Simulation summary

formula  space group  system  functional  remark  calculated lowest direct band-gap energy E_dir [eV]  measured
titanium orthosilicate  C222₁  -  PW91  -  3.826  -
2H-MoTe2  P63/mmc  +2% biaxial strain in the (0001) plane, other dimensions held  GW (G0W0 from LDA)  -  1.221  unstrained MoTe2 (P63/mmc): smallest direct gap = 1.03 eV (room-temperature photoluminescence)
ordered Ga₀.₅Al₀.₅P₀.₅Sb₀.₅  R3m  +3% biaxial strain in the (10-10) plane  DFT-HSE06  doubtful: the step to a band edge, which was taken from another method's bands, may not hold here  0.691  -
Y3In2Al3N8  Cm  -  DFT-PBEsol  -  1.297  -
SrC2-II  C2/c  -  rSCAN  -  2.973  -
BaSr₂MgGe₂O₈  P3̄m1  -3% biaxial strain in the (0001) plane  r2SCANh  -  5.451  -
CsIF₂  R3̄m  -  PBE0  -  4.936  -
Ge3Si3N8  Cc  -  HSE06@PBE  -  4.790  -